Calculated properties

C16H19BrN2O2 [No. 4] by r2SCAN+rVV10 => atomic volume 9 Å3/atom
SrCuIrO5 [No. 15] by r2SCAN+U => atomic volume 13 Å3/atom
Pd5Pt4 [No. 139] by r²SCAN => atomic volume 15 Å3/atom
Cs3Hg2NiF9 [No. 164] by r2SCAN+U => atomic volume 17 Å3/atom
C14H14AgN5O2 [No. 13] by r2SCAN+rVV10 => atomic volume 10 Å3/atom
RhPtB [No. 43] by r²SCAN => atomic volume 12 Å3/atom
Cs8Au4HBr3 [R-3m] by r2SCAN+rVV10 => atomic volume 45 Å3/atom
Ba3Pd4Au4 [I-43m] by r²SCAN => atomic volume 25 Å3/atom
C20H22F4I2N4O2 [No. 2] by r2SCAN+rVV10 => atomic volume 10 Å3/atom
TlMnSe2 [No. 166] by r²SCAN => atomic volume 24 Å3/atom
MnTcO4Cl [C2/m] by r2SCAN+U => atomic volume 19 Å3/atom
CsRbSn2As2 [No. 156] by r2SCAN+rVV10 => atomic volume 34 Å3/atom
LaNb8O14 [Pbam] by r²SCAN => atomic volume 12 Å3/atom
MgPt4ZnGa2 [No. 166] by r²SCAN => atomic volume 15 Å3/atom
CsNaPtSb2 [No. 63] by r2SCAN+rVV10 => atomic volume 31 Å3/atom
LaAgSe2 [Cc] by r2SCAN+rVV10 => atomic volume 28 Å3/atom
Ti5Ir3 [No. 193] by r²SCAN => atomic volume 16 Å3/atom
Ba3Rh2Zn [P21/c] by r²SCAN => atomic volume 31 Å3/atom
Y3ScGe2C [No. 71] by r²SCAN => atomic volume 22 Å3/atom
Ce2UN4 [No. 55] by r²SCAN => atomic volume 15 Å3/atom
KYbFeO3 [No. 63] by r2SCAN+U => atomic volume 17 Å3/atom
NiPtAu2 [P4mm] by r²SCAN => atomic volume 15 Å3/atom
Ca2MgWO6 [I4/m] by r²SCAN => atomic volume 12 Å3/atom [lab value: Ca2MgWO6 (P21/c): volume = 11.60 Å³/atom (293 K, diffraction)]
Ni2Sn3 [No. 194] by r²SCAN => atomic volume 19 Å3/atom